Calculated properties

Ba1 Ca3 Se4 (space group P4/mmm) by DD-RSH-CAM → computed minimum direct band gap 3.498 eV
CsAgMgTe2 (space group I-4m2), -1.5% uniaxial strain along [100] by v2-sregTM → computed minimum direct band gap 1.883 eV
RbIO<sub>3</sub> (rubidium iodate) (space group Pmn2<sub>1</sub>), on the lattice of CsIO3 by DSH → computed minimum direct band gap 5.311 eV, median of the energy distribution of optical transitions 10.08 eV; vs experimental value: unstrained RbIO3 (R3m): optical gap 4.0 eV (at an unstated temperature)
Al1 Ga3 P4 (space group P-4m2), -0.75% biaxial strain in the (001) plane by HSE06 → computed minimum direct band gap 2.338 eV
hexagonal tungsten silicide (space group P6<sub>2</sub>22), +1.6% uniaxial strain along [11-20], other dimensions held by M06-HF → computed minimum direct band gap 5.808 eV
K2 Na2 S3 Se1 Zr1 (space group Cm) by HSE06 → computed minimum direct band gap 4.076 eV
Al2 As5 Ga3 (space group I-4m2) by PBEsol+D3(BJ)+SOC → computed minimum direct band gap 0.962 eV; vs experimental value: Al0.40Ga0.60As (alloy, F-43m): band gap 1.92 eV (film, 296 K, band-edge photoluminescence peak energy, composition by AES)
ZrTiO<sub>4</sub> (zirconium titanate) (space group I-4m2) by r2SCANh+SOC → computed minimum direct band gap 3.771 eV; vs experimental value: ZrTiO4 (alloy, Pbcn): band gap 3.65 eV (diffuse reflectance at room temperature)